When orthorhombic GeHfO4 (Cmmm, no. 65) is calculated with SevenNet-l3i5+D3(BJ) (machine-learned potential), the ΔEf is -2.59 eV per atom.
We ran PBEsol on trigonal Hf2ZrC3 (P-3m1, no. 164) (on the lattice of Hf2TiC3) and found that its ⟨dNN⟩ is 2.251 Å and its average distance from the Zr site to its 6 nearest neighbors is 2.269 Å.
We ran PBE on monoclinic Mo4Mn6Fe7C5 (Cm, no. 8) and found that its maximum site-projected spin moment is 2.440 μ_B.
We ran PBE+D3 on monoclinic Mg4Zn3O7 (Cm, no. 8) (remark: doubtful: it includes the strain energy of another functional's geometry) and found that its ΔEf is -2.15 eV per atom.
When CsRbPb2I6 (P4/mmm) (at 3 GPa) is calculated with HSE06, the calculated minimum vertical band gap is 1.365 eV.
We ran GW (G0W0@PBE) on ScTaO4 (P-4m2) and found that its calculated bandgap is 4.05 eV.
When trigonal Ga3As2Sb (P3m1, no. 156) (+2.25% shear strain between [11-20] and [1-100]) is calculated with SevenNet-0+D3(BJ) (machine-learned potential), the total energy per atom referenced to zero strain is 0.857 meV atom⁻¹ and the shearing stress (τ) is 0.497 GPa.
We ran PBEsol on trigonal ordered In0.5Ga0.5N (P3m1, no. 156) (+4.5% biaxial strain in the (0001) plane) and found that its cell volume per atom is 14.2 Å³ per atom.
We ran PBEsol on a sheet of InBiPBr (+1% biaxial strain in its plane) and found that its total energy per atom referenced to zero strain is 1.024 meV atom⁻¹ and its mean normal membrane stress (tension positive) is 0.593 N/m.
In the lab, unstrained ZnS (F-43m) shows a volume of 19.09 Å³/atom (diffraction). When cubic zinc sulfide (-2% biaxial strain in the (001) plane) is calculated with LDA, the cell volume per atom is 18.4 Å³ per atom.
We ran SevenNet-l3i5 (machine-learned potential) on Al3PAs2 (Imm2) and found that its lowest optical phonon frequency at Γ (imaginary shown as negative) is 95.73 1/cm.
As measured, Ga1.5Al0.5O3 (alloy, monoclinic beta, C2/m) has a band gap of 5.15 eV (film, XPS energy loss onset). When monoclinic ordered Ga1.5Al0.5O3 (Cm, no. 8) (+1.5% shear strain between [100] and [010]) is calculated with WC, the calculated bandgap is 2.34 eV.
We ran r²SCAN on CaV2O6 (C2/m) (at 6 GPa) and found that its electron band mass is 1.85 m0.
When tetragonal strontium aluminum tantalate (P4/mmm, no. 123) is calculated with SevenNet-l3i5+D3(BJ) (machine-learned potential), the ΔEf is -3.12 eV per atom.
We ran PET-OMat-S (machine-learned potential) on LaRhGa3 (I4mm) and found that its incompressibility is 78 GPa.
We ran MACE-MPA-0+D3(BJ) (machine-learned potential) on monoclinic CdZn3Se2Te2 (Pm, no. 6) (at 1.5 GPa) and found that its cell volume per atom is 26.1 Å³ per atom.
When VN (Fm-3m) is measured, the formation enthalpy is -217.1 kJ/mol, or -1.125 eV/atom (298.15 K). We ran PBE on rock salt vanadium nitride and found that its ΔEf is -1.19 eV per atom.
When orthorhombic Eu2PbBi2 (Ibam, no. 72) is calculated with PBE+U, the cell parameter a is 8.496 Å, the cell length b is 13.46 Å and the lattice parameter c is 6.987 Å.
We ran SevenNet-0 (machine-learned potential) on hcp cobalt (+3.6% biaxial strain in the (0001) plane) and found that its lowest optical phonon frequency at Γ (imaginary shown as negative) is 132.0 1/cm.
We ran PBE on orthorhombic YTlOSe (Pmm2, no. 25) and found that its cell parameter a is 3.808 Å, its cell length b is 4.630 Å, its lattice parameter c is 6.700 Å, its density ρ is 5.457 g/cm3, its ⟨dNN⟩ is 2.501 Å and its shortest Tl nearest-neighbour distance is 2.957 Å.
We ran WC on orthorhombic Li6CoMnN4 (I222, no. 23) (remark: doubtful) and found that its cell volume per atom is 8.8 Å³ per atom.
When orthorhombic BC2As (Pmm2, no. 25) (+2% biaxial strain in the (100) plane, other dimensions held) is calculated with PET-MAD-S 1.6 (machine-learned potential), the lowest optical phonon frequency at Γ (imaginary shown as negative) is 356.5 1/cm.
When CdZnO2 (P-4m2) (+4.5% shear strain between [110] and [001]) is calculated with PET-OMAD-S (machine-learned potential), the lowest optical phonon frequency at Γ (imaginary shown as negative) is 92.34 1/cm.
We ran PBEsol+SOC on Cd2SSe (P4/mmm) (started as P4/mmm) (remark: doubtful) and found that its D(E) averaged from about 0.2 eV below to about 0.2 eV above EF is 0.124 states/eV per atom.
When Pb2F2ClBr (P4mm) (-1.5% uniaxial strain along [100]) is calculated with PBE (remark: without LO-TO splitting), the maximum zone-center phonon frequency (no LO-TO splitting) is 270 1/cm.
We ran LDA on monoclinic ordered SnS1.5Se0.5 (Pm, no. 6) (remark: doubtful: it includes the strain energy of another functional's geometry) and found that its ΔEf is -0.48 eV per atom.
When tetragonal MnNi3Al2 (I4/mmm, no. 139) (I4/mmm order with 67% unlike pairs) is calculated with MACE-MPA-0 (machine-learned potential), the VRH shear modulus G is 53.14 GPa, the Hill-averaged Young's modulus is 143.3 GPa, the largest normal-mode wavenumber at the simulation cell's Brillouin-zone center is 341.2 1/cm, the energy difference ΔE with respect to the P4/mmm ordered configuration is -31.28 meV atom⁻¹, the Poisson's ratio (Hill) is 0.348 and the longitudinal sound velocity vl (polycrystalline) is 5.934 km s⁻¹.
When Al2PAs (R3m) is calculated with PBEsol, the cell volume per atom is 21.7 Å³ per atom.
When orthorhombic AgCuPdSn (Pmm2, no. 25) (on the lattice of AgCuNiSn) is calculated with PBEsol, the calculated bandgap is 0.00 eV.
We ran PBEsol on orthorhombic FeCoNi2B2 (Fmm2, no. 42) (+2.4% uniaxial strain along [010], other dimensions held) and found that its ⟨dNN⟩ is 2.117 Å, its shortest Co nearest-neighbour distance is 2.153 Å and its maximum first-shell bond length around cobalt is 2.677 Å.
We ran RPBE on tetragonal BaCaTi2O6 (P4/mmm, no. 123) (+5.4% shear strain between [110] and [001]) (remark: doubtful) and found that its direction-averaged hole mass mh (harmonic mean) is 1.201 m0.
We ran PBE on a two-dimensional (2D) nanosheet of TiSSe and found that its D(E) averaged from about 0.2 eV below to about 0.2 eV above EF is 0.231 states/eV per atom.